We ran DFT-PBEsol on AlGa3Zn2O8 (R-3m) and found that its lattice constant a is 5.874 Å, its lattice constant c is 14.27 Å, its density is 5.781 g/cm³ and its mean distance to the nearest neighbour is 1.951 Å.
We ran DFT-PBEsol on Ba2TaZrO6 (P4/mmm) (at 7.5 GPa) and found that its lattice constant a is 4.072 Å, its lattice constant c is 8.171 Å, its density is 7.879 g/cm³, its mean distance to the nearest neighbour is 2.192 Å, its shortest distance from O to its first shell of neighbours is 1.995 Å and its longest distance from O to its first shell of neighbours is 2.090 Å.
When Tb2PtNi6Sn4 (R-3m) is calculated with DFT-PBE, the lattice constant a is 4.339 Å and the lattice constant c is 42.87 Å.
We ran r2SCAN+rVV10 on 1T-TiS2 (+1% equibiaxial strain in (0001)) and found that its lattice constant a is 3.446 Å, its lattice constant c is 5.698 Å, its density is 3.173 g/cm³, its mean distance to the nearest neighbour is 2.428 Å, its shortest distance from S to its first shell of neighbours is 2.428 Å and its longest distance from S to its first shell of neighbours is 2.428 Å. As measured, unstrained TiS2 (C6, P-3m1) has a = 3.405, c = 5.691 Å. As measured, unstrained TiS2 (P-3m1) has a density of 3.28 g/cm³.
We ran DFT-PBE on FeLiF4 (I41/amd) (under 5 GPa) (remark: not the ground state) and found that its lattice constant a is 6.260 Å, its lattice constant c is 6.626 Å, its density is 3.550 g/cm³, its mean distance to the nearest neighbour is 1.815 Å, its shortest distance from F to its first shell of neighbours is 1.797 Å and its longest distance from F to its first shell of neighbours is 1.902 Å.
When Co7Ru (Amm2) is calculated with DFT-PBE, the lattice constant a is 2.530 Å, the lattice constant b is 8.137 Å, the lattice constant c is 8.739 Å, the density is 9.480 g/cm³, the mean distance to the nearest neighbour is 2.463 Å and the shortest distance from Ru to its first shell of neighbours is 2.530 Å.
When ordered Sn0.2Ge0.8 (I-4m2) is calculated with DFT-PBE, the lattice constant a is 4.204 Å, the lattice constant c is 29.75 Å, the density is 5.171 g/cm³, the mean distance to the nearest neighbour is 2.562 Å, the shortest distance from Ge to its first shell of neighbours is 2.525 Å and the longest distance from Ge to its first shell of neighbours is 2.652 Å.
We ran DFT (r2SCAN) on cubic perovskite CaSnO3 (Pm-3m) (at 1.5 GPa) and found that its lattice constant a is 4.012 Å, its density is 5.317 g/cm³, its mean distance to the nearest neighbour is 2.172 Å and its mean distance from the Sn site to its 6 nearest neighbours is 2.006 Å. Experimentally, CaSnO3 (Pm-3m) at ambient pressure has a = 3.8 Å (diffraction). Experimentally, CaSnO3 (perovskite type, Pnma) at ambient pressure has a density of 5.572 g/cm³ (X-ray cell volume).
When AuFeOTe (Cmme) is calculated with DFT-PBE, the lattice constant a is 5.582 Å, the lattice constant b is 5.669 Å, the lattice constant c is 9.778 Å, the density is 8.510 g/cm³, the mean distance to the nearest neighbour is 2.429 Å and the shortest distance from Te to its first shell of neighbours is 2.878 Å.
We ran DFT-PBE on MoNb (Cmmm) and found that its lattice constant a is 3.228 Å, its lattice constant b is 4.601 Å, its lattice constant c is 4.525 Å, its density is 9.331 g/cm³ and its mean distance to the nearest neighbour is 2.779 Å.
We ran DFT-PBEsol on CuPt-ordered InAs0.5Sb0.5 (R3m) and found that its lattice constant a is 4.460 Å, its lattice constant c is 21.88 Å, its density is 5.633 g/cm³, its mean distance to the nearest neighbour is 2.686 Å, its shortest distance from As to its first shell of neighbours is 2.637 Å and its longest distance from As to its first shell of neighbours is 2.696 Å.
When Nb2TaN3 (Cm) (uniaxial [010] strain of +1.5%) is calculated with DFT-PBEsol, the lattice constant a is 7.626 Å, the lattice constant b is 2.974 Å, the lattice constant c is 5.804 Å, the density is 10.54 g/cm³, the mean distance to the nearest neighbour is 2.208 Å and the shortest distance from Ta to its first shell of neighbours is 2.199 Å.
When double perovskite TiLa2MgO6 (uniaxial [100] strain of -0.8%) is calculated with DFT-PBEsol, the lattice constant a is 5.480 Å, the lattice constant b is 5.589 Å, the lattice constant c is 9.559 Å, the density is 6.167 g/cm³, the mean distance to the nearest neighbour is 2.050 Å and the shortest distance from La to its first shell of neighbours is 2.377 Å. As measured, TiLa2MgO6 (P21/c) has a = 5.564 Å (powder XRD, on the paper's own axes).
We ran DFT-PBEsol on CoSe (P63/mmc) and found that its lattice constant a is 3.551 Å, its lattice constant c is 5.103 Å, its density is 8.218 g/cm³, its mean distance to the nearest neighbour is 2.415 Å, its shortest distance from Se to its first shell of neighbours is 2.415 Å and its longest distance from Se to its first shell of neighbours is 2.415 Å. In experiments on it, a = 3.621, c = 5.289 Å (NiAs type) and the density is 7.65 g/cm³ (288 to 298 K).
We ran DFT-PBEsol on WNb2Ti3N6 (Cmmm) and found that its lattice constant a is 4.281 Å, its lattice constant b is 12.87 Å, its lattice constant c is 4.288 Å, its density is 8.395 g/cm³ and its mean distance to the nearest neighbour is 2.137 Å.
We ran DFT-PBEsol on ZrRuSi (P-62m) and found that its lattice constant a is 6.643 Å, its lattice constant c is 3.665 Å, its density is 7.837 g/cm³, its mean distance to the nearest neighbour is 2.561 Å, its shortest distance from Zr to its first shell of neighbours is 2.712 Å and its longest distance from Zr to its first shell of neighbours is 3.019 Å. Experiment gives ZrRuSi (P-62m) a = 6.684, c = 3.672 Å (Fe2P type, 298 K).
When B2 CoFe (Pm-3m) (at 3 GPa) is calculated with DFT-PBEsol, the lattice constant a is 2.797 Å, the density is 8.708 g/cm³, the mean distance to the nearest neighbour is 2.423 Å, the shortest distance from Co to its first shell of neighbours is 2.423 Å, the longest distance from Co to its first shell of neighbours is 2.423 Å and the change in volume is -1.348 %. As measured, CoFe (wairauite, Pm-3m) at ambient pressure has a density of 8.23 g/cm³ (calculated from X-ray cell). As measured, CoFe (CsCl type (B2), Pm-3m) at ambient pressure has a = 2.855 Å.
When Al4TaTi (Imma) (uniaxial [010] strain of -1.5%) is calculated with DFT-PBEsol, the lattice constant a is 3.947 Å, the lattice constant b is 3.874 Å, the lattice constant c is 24.47 Å, the density is 5.979 g/cm³, the mean distance to the nearest neighbour is 2.702 Å and the shortest distance from Al to its first shell of neighbours is 2.689 Å.
We ran DFT-PBE on Au2GaAlS4 (I-4) (at 4.5 GPa) and found that its lattice constant a is 5.574 Å, its lattice constant c is 10.48 Å, its density is 6.309 g/cm³, its mean distance to the nearest neighbour is 2.311 Å, its shortest distance from S to its first shell of neighbours is 2.250 Å and its longest distance from S to its first shell of neighbours is 2.476 Å.
We ran DFT-PBE on Sn2Au2Ag3Pd (Pm) (+0.5% equibiaxial strain in (010)) and found that its lattice constant a is 5.199 Å, its lattice constant b is 4.773 Å, its lattice constant c is 6.101 Å, its density is 11.64 g/cm³, its mean distance to the nearest neighbour is 2.924 Å and its shortest distance from Ag to its first shell of neighbours is 2.916 Å.
When Mo2IrCu (Pmm2) (at 8 GPa) is calculated with DFT-PBEsol, the lattice constant a is 2.681 Å, the lattice constant b is 4.322 Å, the lattice constant c is 4.714 Å, the density is 13.61 g/cm³, the mean distance to the nearest neighbour is 2.655 Å and the shortest distance from Ir to its first shell of neighbours is 2.644 Å.
We ran PBE+D3(BJ) on PtVTe4 (P2/m) (-1.5% equibiaxial strain in (100)) and found that its lattice constant a is 5.725 Å, its lattice constant b is 3.776 Å, its lattice constant c is 6.734 Å, its density is 8.627 g/cm³, its mean distance to the nearest neighbour is 2.682 Å and its shortest distance from Te to its first shell of neighbours is 2.670 Å.
We ran DFT-PBE on Zr2CaBaO6 (Imm2) and found that its lattice constant a is 5.908 Å, its lattice constant b is 8.227 Å, its lattice constant c is 5.855 Å, its density is 5.320 g/cm³, its mean distance to the nearest neighbour is 2.188 Å and its shortest distance from Zr to another atom is 2.092 Å.
When ordered W0.5Mo0.5Se2 (Pmma) is calculated with PBE+D3(BJ), the lattice constant a is 12.76 Å, the lattice constant b is 3.280 Å, the lattice constant c is 5.683 Å, the density is 8.321 g/cm³, the mean distance to the nearest neighbour is 2.531 Å and the shortest distance from W to its first shell of neighbours is 2.530 Å.